First-principles data

According to DFT (PBE), HfZrTiN$_3$ (space group Imm2, no. 44) has a DOS within ~0.2 eV of E$_F$ of 0.373 states/eV per atom.
When Ga2O3 (R-3c) is measured, the band gap is 5.1 eV (α, corundum). At the HSE06@PBE level, corundum-type Ga$_2$O$_3$ shows a calculated max. energy gap near E$_F$ of 4.458 eV and a calculated HOMO-LUMO energy gap ΔE$_{HL}$ of 4.458 eV.
At the DFT (LDA) level, a (110)-oriented slab of CdO (t ≈ 14 Å, outermost Cd atoms replaced with Ni) shows an electron work function of 5.42 eV.
At the DFT (PBEsol) level, the (11$\bar{2}$0) surface plane of CoCu (space group P$\bar{6}$m2, no. 187) (slab thickness = 8.6 Å) (remark: doubtful) shows a spin polarization near the Fermi level of -66.01 %.
At the DFT (r2SCAN) level, Ga$_2$NP (space group P3m1, no. 156) shows an a of 3.514 Å, a lattice parameter c of 5.835 Å, a volumetric mass density of 4.908 g/cm^3, a mean distance to the closest neighbouring atom of 2.067 Å and a minimum distance between any two atoms of 1.957 Å.
According to DFT (PBEsol), In$_6$AlGaN$_8$ (space group Cm, no. 8) has an average volume per atom of 11.7 Å^3/atom.
In experiments on MgZnO2 (alloy, P63mc), the band gap is 4.5 eV (film). According to HSEsol, Cu substituting for Zn (site 1 of 2) in MgZnO2 (space group P3m1) (12.5% Cu) has a calculated max. energy gap near E$_F$ of 1.556 eV, a calculated HOMO-LUMO energy gap ΔE$_{HL}$ of 0.000 eV, a net magnetic moment of the simulation cell (spin only) of 1 μ_B and a largest local magnetic moment (spin contribution) of 0.617 μ_B.
At the DFT (LDA) level, the (100) surface of GaAl4P5 (space group Imm2) (7.7 Å film) (remark: doubtful: it includes the strain energy of another functional's geometry) shows a γ$_{surf}$ of 1.09 J m⁻².
According to DFT (PBE), InGaPAs (space group R3m, no. 160) has an average volume per atom of 25.1 Å^3/atom.
At the RPBE+D3 level, In4SbAs3 (space group P-43m) shows an alloy formation enthalpy from the F$\bar{4}$3m parent compounds InAs and InSb of 15.89 meV/atom.
According to DFT (PBE), Ga substituting for Zn (site 1 of 2) in MgZn2S3 (space group R3m) (1 in 8) (remark: doubtful: it includes the strain energy of another functional's geometry) has a substitution energy E$_{sub}$ of 1.43 eV.
At the DFT (PBEsol) level, a neutral Al-site vacancy in ordered Ga$_{0.5}$Al$_{0.5}$P (space group Pmn2$_1$, no. 31) (32-atom supercell) (remark: doubtful: the moment doesn't fit the electron count, so bands are partly filled on this k-mesh) shows a net magnetic moment of the simulation cell (spin only) of 1.85 μ_B and a largest local magnetic moment (spin contribution) of 0.143 μ_B.
According to PBE+D3(BJ)-ATM+SOC, a neutral Se-site vacancy in InGa$_3$SeS$_3$ (space group P3m1, no. 156) (32-atom host supercell, chemical potentials taken from the elemental phases) has a formation enthalpy of 2.61 eV.
At the DFT (r2SCAN) level, a neutral Si-site vacancy (site 5 of 5) in ordered PbGe$_{2.5}$Si$_{2.5}$ (space group P3m1, no. 156) (36-atom supercell) shows an average outward displacement of the defect's nearest neighbors of -0.431 Å and a largest host-atom relaxation distance of 0.487 Å.
According to DFT (PBE), the (0 1 0) surface plane of Zn$_5$SSe$_3$Te (space group Imm2, no. 44) (slab thickness = 4.0 Å) has a conduction band minimum below the vacuum level of 2.76 eV.
Experimentally, CdAs2 (I4122) has a band gap of 1.0 eV (approximate value, crystalline). According to DFT (r2SCAN), CdAs$_2$ (space group I4$_1$22, no. 98) has a calculated max. energy gap near E$_F$ of 0.611 eV and a calculated HOMO-LUMO energy gap ΔE$_{HL}$ of 0.611 eV.
In experiments on ZnSe (F-43m), the band gap is 2.7 eV (p-type). According to DFT (LDA), zinc blende ZnSe (space group F$\bar{4}$3m, no. 216) has a calculated E$_g$^dir of 1.096 eV.
At the DFT (PBEsol) level, Nb incorporated on the Ti sublattice in Na$_2$CuTiS$_4$ (space group P$\bar{6}$m2, no. 187) (1 out of 4) shows a substitution energy E$_{sub}$ of 0.68 eV.
According to DFT (PBE), the (0 0 1) surface plane of PdNiSi$_2$ (space group P2$_1$/m, no. 11) (slab thickness = 5.8 Å) (remark: doubtful: it includes the strain energy of another functional's geometry) has a γ$_{surf}$ of 1.67 J m⁻².
According to DFT (LDA), the (11$\bar{2}$0) surface plane of CdBeSeTe (space group P3m1, no. 156) (slab thickness = 12.5 Å) has an IP of 5.70 eV.
At the DFT (PBEsol) level, Cs$_2$PdHgI$_6$ (space group I4/mmm, no. 139) shows a calculated E$_{gap}$ of 0.88 eV.
At the r2SCAN+rVV10 level, Y$_3$InN$_4$ (space group Pm$\bar{3}$m, no. 221) shows an alloy formation enthalpy from the Fm$\bar{3}$m parent compounds YN and InN of 28.70 meV/atom.
At the DFT (r2SCAN) level, Te incorporated on the Sb sublattice (next to 1 Ga and 3 In) in In$_2$GaAsSb$_2$ (space group P3m1, no. 156) (1 out of 8) shows an a of 4.458 Å, a lattice parameter c of 10.91 Å, an average distance from the dopant site to its 4 nearest neighbors of 2.867 Å and a change in cell volume per atom of 1.211 %.
At the DFT (r2SCAN) level, YGaAlN$_3$ (space group Cm, no. 8) shows a conduction-band effective mass of 0.63 mₑ.